First-principles data

| compound | symmetry | case | theory | result | observed |
|---|---|---|---|---|---|
| Gd3O3N | R3m, #160 | - | r2SCAN meta-GGA | elastic shear modulus 58 GPa; modulus of elasticity 155 GPa | - |
| AlAuLi2As2 | Pna2_1, #33 | - | HSE06 hybrid DFT | calculated smallest valence-to-conduction band separation at the same k-point 1.21 eV; mass density 5.94 g/cc; formation energy with respect to competing phases 48 meV/atom | - |
| BeZn3S4 | Pmn2_1, #31 | - | r2SCAN meta-GGA | heat of formation -1.03 eV per atom | - |
| NaCl-type scandium monoxide | - | - | r2SCAN meta-GGA | reflectance difference between polarizations at 633 nm 0 points; ⟨ε2^inter⟩ (λ = 800–2500 nm) 2.8; ⟨σ_abs⟩/V over the 700–1350 nm band for a small sphere in H₂O 1.1 μm² per μm³; ⟨σ_abs⟩/V over the 400–700 nm band for a small sphere in H₂O 91.9 μm² per μm³ | - |
| Ga12CdP12S | R3, #146 | - | r²SCANh | calculated band gap with SOC 2.36 eV; mass density 4.21 g/cc; formation energy with respect to competing phases 31 meV/atom | - |
| magnesium scandium sulfide thiospinel | - | - | r²SCAN+rVV10 | mass density 2.68 g/cc; formation energy with respect to competing phases -6 meV/atom; cohesion energy 5.29 eV per atom | - |
| GeSiAs2 | Cm, #8 | carriers: holes | HSE06 with spin-orbit coupling where it matters, averaged at 300 K, over all directions | average effective mass of holes with the HSE06 hybrid functional 0.50 m0 | - |
| Cu2TiSe3 | C222 | - | r²SCAN+rVV10 | mass density 5.29 g/cc; formation energy with respect to competing phases 40 meV/atom; cohesion energy 4.27 eV per atom | - |
| Na3Sm4BiRh5Ta3O24 | P21/m | - | r2SCAN meta-GGA | cell volume per atom 11.8 Å³ per atom | - |
| CsTe2O6 | R-3m, #166 | - | DD-r²SCANH with spin-orbit coupling | calculated electronic band gap 1.92 eV | band gap 1.36 eV (powder, diffuse reflectance) |
| Cu2Li5Si2(0001) surface | P-3m1, #164 | - | r2SCAN meta-GGA | surface energy 0.57 J/m^2 | - |
| Al6RuGe2 | P-62m, #189 | - | r2SCAN meta-GGA | elastic shear modulus 45 GPa; modulus of elasticity 117 GPa | - |
| Be2MnAs2 | P-3m1, #164 | - | r2SCAN meta-GGA | heat of formation -0.26 eV per atom | - |
| tapiolite iron(II) tantalate | - | - | r²SCAN+U | mass density 8.15 g/cc; formation energy with respect to competing phases -47 meV/atom | density 7.9 g/cm³ (tapiolite, 298 K) |
| Sr5Ca4MgTe10 | P-1 | - | Meep, on r²SCAN with the gap of HSE06 | WGP ER (λ = 248 nm) 44.2 dB; wire-grid polarizer transmittance at 248 nm 40 % | - |
| Na4TeO5 | P-1, #2 | - | G0W0@r²SCAN | one-shot GW lifetime of electrons 15 eV above the bottom of the conduction band 4.00 fs | - |
| Na2SbBr5 | P-1, #2 | - | a learned potential, harmonic, on a structure that the potential relaxed and DFT didn't | lowest Γ-point optical phonon frequency from a machine-learned potential (negative if imaginary) 20 1/cm; ω_max(Γ) (MLIP, no LO-TO splitting) 257 1/cm; lowest vibrational wavenumber among modes that double the unit cell (machine-learned force field, negative when imaginary) 10 1/cm; most negative phonon frequency (MLIP, 0 if no imaginary modes) 0 1/cm; highest phonon wavenumber calculated with a machine-learning force field 265 1/cm; average phonon frequency from a machine-learning interatomic potential 108 1/cm | - |
| LaSr2O3 | P-3m1, #164 | - | r2SCAN meta-GGA | reflectance difference between polarizations at 633 nm 28 points; ⟨ε2^inter⟩ (λ = 800–2500 nm) 8.4; ⟨σ_abs⟩/V over the 700–1350 nm band for a small sphere in H₂O 24.0 μm² per μm³; ⟨σ_abs⟩/V over the 400–700 nm band for a small sphere in H₂O 18.1 μm² per μm³ | - |
| IrPt2Se4 | R-3m, #166 | - | optB86b-vdW | calculated electronic band gap 0.00 eV | - |
| Tm5Pb2Ge2 | Cmce | - | linear response in r²SCAN | electron-phonon coupling constant λ (r2SCAN) 0.33 | - |
| Ca3Al2TiSn2O12 | I41/acd | - | HSE06 hybrid DFT | calculated smallest valence-to-conduction band separation at the same k-point 5.50 eV | - |
| Sr2SbI | R-3m | - | r²SCAN+rVV10 | mass density 4.48 g/cc; formation energy with respect to competing phases 9 meV/atom; cohesion energy 3.61 eV per atom | - |
| MgB4 (magnesium tetraboride) | Pnma, #62 | - | r2SCAN meta-GGA | magnetization M 0.00 μB per atom | - |
| perovskite-type RbNbO3 | Amm2 | - | r2SCAN meta-GGA | heat of formation -2.70 eV per atom | - |
| BiScTeO6 | P-31c | - | Boltzmann equation in r²SCAN | proportion of κL due to wave-like phonon tunnelling at 300 K (Boltzmann equation, r2SCAN) 11.11 %; ratio of κL in the most conductive direction to that in the least conductive at 300 K (Boltzmann transport, r²SCAN) 1.10; minimum over directions of the r2SCAN lattice thermal conductivity (LTC) at 300 K 3.30 W/m-K; average phonon broadening relative to mode frequency at 300 K from the BTE with the r2SCAN functional 1.86 %; average lattice thermal conductivity at 300 K from the Boltzmann transport equation with r2SCAN 3.50 W/m-K | - |
| SnSrO2 | C2/c, #15 | - | r2SCAN meta-GGA | calculated electronic band gap 1.81 eV | - |
| CuNb2O6 (copper niobate) | P2_1/c, #14 | - | r²SCAN+U | minimum optical phonon frequency at q = 0 89 1/cm | - |
| Sn2Al3LaO8 | Pn-3m, #224 | - | TASK | calculated energy difference ΔEg between the smallest direct and fundamental band gaps in TASK 0.23 eV | - |
| Y3CN | P3m1 | - | r2SCAN meta-GGA | heat of formation -0.99 eV per atom | - |
| Sc5O6 | C2/m | (001) surface | r2SCAN meta-GGA | surface energy 1.46 J/m^2 | - |
| Pb2ScNbO6 | Pa-3 | - | r2SCAN meta-GGA | magnetization M 0.00 μB per atom | - |
| CuNi4Ti4ScGe5 | I-4, #82 | - | HSE06 hybrid DFT | calculated smallest valence-to-conduction band separation at the same k-point 0.97 eV; mass density 6.55 g/cc; formation energy with respect to competing phases 62 meV/atom | - |